compound & symmetry & case & method & remark & computed band gap [eV] & lab value \\
\hline
Li-Tl-Ga-Bi compound LiTl$_{3}$Ga$_{3}$Bi & No. 99 & - & DFT (PBE) & - & 0.0 & - \\
ordered W$_{0.25}$Mo$_{0.75}$S$_{1.25}$Se$_{0.75}$ & No. 6 & strained +2.25% in shear between [010] and [001] & PBE0@PBE & - & 1.9 & - \\
copper aluminum germanide Cu$_{6}$AlGe & No. 25 & ε$_{biax}$ = +2% in the (100) plane & DFT (r2SCAN) & - & 0.0 & - \\
montroydite (HgO) & Pnma & - & HSE06@PBE & - & 2.2 & band gap 2.2 eV \\
Si2GeSn & P-4m2 & -0.8% uniaxial strain along [110] & DFT (PBE) & doubtful: the gap is so narrow that the bands may be crossed or inverted & 0.1 & - \\
trigonal Cd3SSeTe & P3m1, #156 & biaxial ε∥ = +1.5%, (0001) plane & PBEsol0 & - & 1.2 & - \\
tantalum vanadium sulfide TaVS$_{5}$ & No. 107 & under an applied pressure of 6 GPa & DFT (r2SCAN) & - & 0.0 & - \\
hafnium zirconium oxide HfZr$_{2}$O$_{6}$ & No. 5 & -2% [001] uniaxial strain & HSE06@PBE & - & 6.1 & - \\
strontium hafnium titanium oxide Sr$_{3}$HfTi$_{2}$O$_{9}$ & No. 164 & ε$_{biax}$ = +1.5% in the (0001) plane & DFT (PBEsol) & - & 2.1 & - \\
ordered Si$_{0.5}$Sn$_{0.5}$ & No. 69 & (010) biaxial strain, ε$_{∥}$ = -3.6%, ε$_{⊥}$ = 0 & hybrid DFT (HSE06) & - & 0.0 & - \\
anatase TiO2 & I41/amd & - & hybrid DFT (HSE06) & - & 3.6 & band gap 3.2 eV (anatase, bulk) \\
gallium aluminum antimonide GaAl$_{6}$Sb$_{7}$ & No. 160 & - & DFT (PBE) & - & 0.6 & - \\
zirconium tin sulfide ZrSn$_{3}$S$_{8}$ & - & 2D sheet, in-plane uniaxial ε = +1.5%, ⊥ shortest lattice translation & PBE0@PBE & - & 2.2 & - \\
coesite (SiO2) & C2/c & - & HSE06@PBE & - & 7.6 & SiO2 (phase not stated): band gap 8.8 eV \\
zirconium bromide ZrBr$_{4}$ & No. 13 & - & r2SCAN+D3(BJ) & - & 3.1 & - \\
TiSn2SSe5 & P3m1 & - & DFT-LDA & - & 0.0 & - \\
zinc tin oxide ZnSnO$_{2}$ & No. 99 & - & DFT-LDA & - & 1.4 & - \\
InB$_{3}$N$_{2}$P$_{2}$ & No. 187 & - & DFT-LDA & - & 0.0 & - \\
lead tin telluride PbSn$_{4}$Te$_{5}$ & No. 139 & (100) biaxial strain, ε$_{∥}$ = +3%, ε$_{⊥}$ = 0 & DFT (PBEsol) & - & 0.0 & - \\
theta-Al2O3 & C2/m & -4.5% biaxial strain in the (001) plane & HSE06@PBE & - & 6.9 & unstrained Al2O3 (θ, C2/m): band gap 7.4 eV \\
Pb3BiSb5Te12 & - & sheet & PBE0@PBE & - & 1.8 & - \\
Ti$_{4}$CAs & No. 119 & - & DFT (PBE) & - & 0.0 & - \\
TeSe5 & C2 & +2.4% biaxial strain in the (001) plane, other dimensions held & HSE06@PBE & - & 0.8 & - \\
ordered Ge$_{0.9}$Si$_{0.1}$ & No. 160 & +2% [11$\bar{2}$0] uniaxial strain & GFN1-xTB (tight binding) & - & 0.0 & - \\
diamond (C) & - & - & GW (G₀W₀@PBE) & - & 5.5 & band gap 5.5 eV (diamond, bulk) \\
CdZn5Te6 & P3m1 & - & PBE0@PBE & - & 2.3 & - \\
InSbTe$_{3}$ & - & 2D sheet & DFT-LDA & - & 0.0 & - \\
lithium nickel oxide LiNiO$_{2}$ & No. 123 & (110) biaxial strain, ε$_{∥}$ = +1.5%, ε$_{⊥}$ = 0 & DFT (PBEsol) & - & 0.0 & unstrained LiNiO2 (R-3m): band gap 0.4 eV (powder) \\
ordered Rb$_{0.5}$Li$_{0.5}$TaO$_{3}$ & No. 38 & - & PBE0@PBE & - & 5.0 & - \\
La4MgOS6 & P63mc & +2% uniaxial strain along [0001] & PBE0 & - & 4.6 & - \\
Ge$_{3}$SeTe$_{2}$ & No. 164 & - & PBE0@PBE & - & 1.0 & - \\
cubic CsPbBr$_{3}$ & - & ε$_{biax}$ = +0.75% in the (001) plane & DFT (PBE) & - & 1.8 & - \\